Calculated properties

* Au1 Cu1 Ge2 La1 (F222): GGA-PBEsol average DOS within approximately ±0.4 eV of the Fermi level 0.269 states/eV per atom
* Pt3MoSe2Te6 (P3m1): HSE06 average DOS within approximately ±0.4 eV of the Fermi level 0.346 states/eV per atom
* Pt2NiCuAl2 (R3m), +2.25% shear strain between [1-100] and [11-20]: HSE06 average DOS within approximately ±0.2 eV of the Fermi level 0.298 states/eV per atom, strain-induced change in total energy 0.206 meV atom⁻¹, shear stress component 0.143 GPa
* Hg4Se3Te (R3m), -2.4% biaxial strain in the (11-20) plane: r²SCAN (remark: without LO-TO splitting) highest optical phonon frequency at Γ 177 cm⁻¹
* Ge2 N2 O1 (Cmc2_1): HSE06 a 9.355 Å, unit-cell edge length b 5.790 Å, unit-cell parameter c 5.132 Å, crystal density 4.523 g/cm³, mean nearest-neighbor separation 1.780 Å; vs experiment: a = 9.312, b = 5.755, c = 5.105 Å (time-of-flight neutron diffraction, on the paper's own axes)
* Al3 As3 B2 P2 (R3m): HLE17 directionally averaged hole effective mass (harmonic mean) 0.312 mₑ
* LiCu3 (Pmm2), on the lattice of PdCu3: AM05 average DOS within approximately ±0.2 eV of the Fermi level 0.313 states/eV per atom
* Ga1 Hf1 Pd1 Ru1 (I-4m2): PET-OMat-S (machine-learned potential) C44 78.61 GPa, Hill-averaged Poisson ratio 0.347, polycrystalline longitudinal elastic wave velocity vl 4.626 km s⁻¹, transverse wave speed cT in a polycrystalline solid 2.241 km s⁻¹, Debye temperature derived from elastic moduli 298.3 K
* Ag3 Ni1 (Pmmm): GGA-PBEsol lowest zone-center optical phonon frequency (negative if imaginary) 95.05 cm⁻¹
* Nb6CN5 (P-6m2): r²SCAN cell volume per atom 11 Å³/atom
* Ag1 Ca1 I1 Se1 (R-3m): DSH theoretical Eg 3.4 eV
* sphalerite (zinc sulphide): r²SCAN a 5.387 Å, crystal density 4.141 g/cm³, mean nearest-neighbor separation 2.333 Å, minimum distance from Zn to its nearest neighbors 2.333 Å, maximum first-shell bond length around zinc 2.333 Å; vs experiment: a = 5.415 Å (zincblende, 298 K), density 4.1 g/cm³ (sphalerite)
* Cd3 Se1 Te3 Zn1 (R3m): GGA-PBEsol compression modulus 46 GPa
* Ag1 Al2 Zn1 (P4/mmm): PET-OMat-S (machine-learned potential) C11 109.5 GPa, C12 82.13 GPa, C13 55.82 GPa, C33 125.1 GPa, C44 -0.61 GPa
* ScTaO4 (P21/c): LAK directionally averaged hole effective mass (harmonic mean) 2.488 mₑ
* Cd2 Ge1 La1 Sn1 (I4mm): GGA-PBEsol lowest zone-center optical phonon frequency (negative if imaginary) 62.96 cm⁻¹, e-ph resistivity at 300 K (I ∥ ab) 33.73 micro-ohm cm, phonon resistivity ρph parallel to c at T = 300 K 19.81 micro-ohm cm, λe-ph 0.483, mean free path of electrons at 300 K 7.897 nm
* Hf1 Ta1 W3 (I4mm): LDA cell volume per atom 17 Å³/atom
* InAl2P3 (I-4m2), +1% uniaxial strain along [001]: DSH theoretical Eg 2.3 eV
* Fe4 Hf1 Si3 (P4/mmm), -2% biaxial strain in the (001) plane: MACE-MPA-0 (machine-learned potential) strain-induced change in total energy 11.27 meV atom⁻¹, avg. in-plane stress (+ = tension) -7.692 GPa
* Cd3 Mg2 Te5 (I-4m2): PET-OMat-S (machine-learned potential) heat of formation -0.6 eV per atom
* Zn2HfSnO6 (R3): r2SCAN+D3(BJ)-ATM electron effective mass 0.32 mₑ
* Au1 In2 Pd1 (P-3m1), -3% biaxial strain in the (0001) plane: LDA (remark: without LO-TO splitting) highest optical phonon frequency at Γ 181 cm⁻¹
* As2 Cs1 Hg2 Rb1 (P-3m1): r²SCAN lowest zone-center optical phonon frequency (negative if imaginary) 30.98 cm⁻¹
* ZrNb2N (P4/nmm): HSE06 theoretical Eg 0.0 eV
* SnPbGe2Te6 (P312), +0.5% biaxial strain in the (0001) plane: r2SCAN+rVV10 lowest zone-center optical phonon frequency (negative if imaginary) 25.37 cm⁻¹
* cesium platinide (Fm-3m): GGA-PBEsol cell volume per atom 42 Å³/atom
* Al1 Cu3 Y2 (Cm): GGA-PBEsol polycrystalline longitudinal elastic wave velocity vl 4.561 km s⁻¹, transverse wave speed cT in a polycrystalline solid 2.134 km s⁻¹, Debye temperature derived from elastic moduli 273.3 K
* F6 Pd1 Sn1 (R-3): r²SCAN unit-cell parameter c 14.58 Å, crystal density 4.812 g/cm³, mean nearest-neighbor separation 2.003 Å, minimum distance from Pd to its nearest neighbors 2.148 Å, maximum first-shell bond length around palladium 2.148 Å; vs experiment: c = 14.64 Å (LiSbF6 type)
* Cu5 Ga1 (Cmmm): r2SCAN+D3(BJ)-ATM cell volume per atom 12 Å³/atom
* Ge3 Sn1 (P-4m2): TPSS theoretical Eg 0.0 eV
* Be3 Hg2 S5 (R3m): HSE06 theoretical Eg 1.9 eV
* Ag3 Ta1 Ti4 (P4/mmm): EAM (force field) lowest zone-center optical phonon frequency (negative if imaginary) 41.26 cm⁻¹